Simulation summary

1. güggenite (MgCu2O3), +1% uniaxial strain parallel to [100]: optPBE-vdW mean atomic volume 10.4 Å3/atom; vs lab value: unstrained MgCu2O3 (Pmmn): volume = 9.94 Å³/atom (diffraction)
2. Nb5B6 in Cmmm, -2.4% biaxial strain in the (100) plane: PET-OMAD-S (machine-learned potential) mean atomic volume 10.3 Å3/atom
3. In6GaAs6Sb in R3m, +1.2% biaxial strain in the (0001) plane: r2SCAN mean atomic volume 29.1 Å3/atom
4. lithium tetracyanoborate (LiBC4N4) in #215: PET-OMAD-S+D3(BJ) (machine-learned potential) mean atomic volume 16.2 Å3/atom
5. Cd5SSeTe3 in #8: r2SCAN mean atomic volume 31.7 Å3/atom
6. Mo2TiSe3Te3 in Cm: r²SCAN+rVV10 mean atomic volume 23.9 Å3/atom
7. AlSCl in #160: rev-vdW-DF2 mean atomic volume 23.1 Å3/atom
8. beta-mercury sulfide in #216: r²SCAN-L mean atomic volume 26.7 Å3/atom; vs lab value: volume = 25.05 Å³/atom (diffraction)
9. PbCd2SeTe2 in #139: PBEsol mean atomic volume 27.3 Å3/atom
10. Hf2TiSSe5 in #156, (0001)-plane biaxial strain: +1%: rev-vdW-DF2 mean atomic volume 23.6 Å3/atom
11. SrZrTeO6 in #149: PBEsol mean atomic volume 14.8 Å3/atom
12. Ni2In-type MnNiSi, 6 GPa: MACE-MPA-0 (machine-learned potential) mean atomic volume 11.0 Å3/atom
13. GaAl3P2As2 in #38: HSE06 mean atomic volume 21.6 Å3/atom
14. PdAl2 in #225: HSE06 mean atomic volume 17.1 Å3/atom
15. Ti3C2As in #194, (10-10)-plane biaxial strain: -1%: r²SCAN+D3(BJ) mean atomic volume 11.9 Å3/atom
16. Ca3CuN2O in #123: HSE06 mean atomic volume 15.0 Å3/atom
17. CsCl-type TlBr in Pm-3m: r2SCAN mean atomic volume 31.9 Å3/atom; vs lab value: volume = 31.52 Å³/atom (diffraction)
18. potassium nickel trichloride (KNiCl3) in #221: SCAN+rVV10 (remark: not the ground state; doubtful) mean atomic volume 20.6 Å3/atom; vs lab value: KNiCl3 (P63cm): volume = 23.80 Å³/atom (diffraction)
19. Li2CdSiS2Se2 in Fmm2: MACE-MPA-0 (machine-learned potential) mean atomic volume 22.8 Å3/atom
20. Mg2Hg3Se4Te in #44: PBEsol mean atomic volume 29.1 Å3/atom
21. SnZn4Se4Te in #160: r²SCAN+rVV10 mean atomic volume 20.9 Å3/atom
22. Nb2TiGeC4 in #156: MACE-MPA-0 (machine-learned potential) mean atomic volume 13.1 Å3/atom
23. silica (SiO2) in #1, +1% uniaxial strain parallel to [100]: Tersoff (force field) mean atomic volume 18.7 Å3/atom; vs lab value: unstrained SiO2 (P1): volume = 14.74 Å³/atom (diffraction)
24. C2H6Cu in P21/c: r²SCAN+D3(BJ) mean atomic volume 7.4 Å3/atom